Simulation summary

* tetragonal Fe7Co4Ga (No. 123): r2SCAN shear modulus 101 GPa, Young's modulus 258 GPa
* monoclinic Ca2NiWO6 (No. 14): r2SCAN+U shear modulus 79 GPa, Young's modulus 204 GPa
* tetragonal In2S3 (No. 141): r2SCAN shear modulus 22 GPa, Young's modulus 59 GPa
* tetragonal Sc5Se4S (No. 87): r2SCAN+rVV10 shear modulus 50 GPa, Young's modulus 127 GPa
* Lu2OsIn (P4/mmm): r2SCAN+rVV10 shear modulus 57.1 GPa, Young's modulus 144 GPa
* Li4Fe3Cr3Sb2O16 (Cm): r2SCAN+U shear modulus 82 GPa, Young's modulus 210 GPa
* Ga2AlAsTe3 (Cc): r2SCAN+rVV10 shear modulus 26 GPa, Young's modulus 65 GPa
* Ba2Fe6O11 (Pnnm): r2SCAN shear modulus 39 GPa, Young's modulus 104 GPa
* YAG (Y3Al5O12) (No. 230): PBEsol shear modulus 106 GPa, Young's modulus 266 GPa [experiment: shear modulus = 113 GPa, Young's modulus = 282 GPa]
* monoclinic Ga16Sn7OsO32 (No. 8): r2SCAN shear modulus 30 GPa, Young's modulus 78 GPa
* orthorhombic CaMg2Rh (No. 62): r2SCAN shear modulus 25 GPa, Young's modulus 66 GPa
* AgCdGaTe3 (C2221): r2SCAN+rVV10 shear modulus 16 GPa, Young's modulus 43 GPa
* LaNi2As2 (P4/nmm): r2SCAN shear modulus 58 GPa, Young's modulus 151 GPa
* tetragonal Ta2ReB2 (No. 127): r2SCAN shear modulus 219 GPa, Young's modulus 534 GPa
* orthorhombic SrZnSnSe4 (No. 43): r2SCAN shear modulus 19 GPa, Young's modulus 48 GPa
* half-Heusler ScNiBi (F-43m): r2SCAN shear modulus 61 GPa, Young's modulus 152 GPa
* tetragonal Th2Co2Tl (No. 127): r2SCAN shear modulus 30 GPa, Young's modulus 83 GPa
* orthorhombic ScHf3N4 (No. 65): r2SCAN shear modulus 181 GPa, Young's modulus 442 GPa
* Zn2SnSe4 (I-42m): r2SCAN shear modulus 22 GPa, Young's modulus 55 GPa
* orthorhombic PrGeBi (No. 63): r2SCAN+rVV10 shear modulus 42 GPa, Young's modulus 105 GPa
* hexagonal ZrAuZn4 (No. 191): r2SCAN shear modulus 46 GPa, Young's modulus 123 GPa
* rhombohedral Y3Zr5N8 (No. 166): r2SCAN shear modulus 162 GPa, Young's modulus 392 GPa
* tetragonal GdNiIn5 (No. 123): r2SCAN shear modulus 30 GPa, Young's modulus 78 GPa
* Ca3CePt4 (I4/mmm): r2SCAN shear modulus 30 GPa, Young's modulus 80 GPa